Formula	Space group	System	Functional	Average volume per atom [Å^3/atom]	experiment
AuCu3-type PuAl₃	-	-	DFT (PBEsol)	18.6	-
Sb₄As₂TeS₃	Cm	-0.8% uniaxial strain along [010]	r2SCAN+D3(BJ)	26.0	-
RuCoAg₂Al₆	P3m1	-	SG4	15.7	-
Mg4La2PtAg	Amm2	-	HSE06 hybrid DFT	24.5	-
Na₂CdGeS₄	I4̄2m	-	vdW-DF3-opt2	25.0	-
Ba₂CdS₃	Pnma	-	HSE06 hybrid DFT	28.5	volume = 27.77 Å³/atom (diffraction)
MgAg₂TeSe₄	Imma	-	SevenNet-0 (machine-learned potential)	23.2	-
V2Pd3	I4/mmm	+1.5% uniaxial strain along [110]	r2SCAN meta-GGA	14.2	-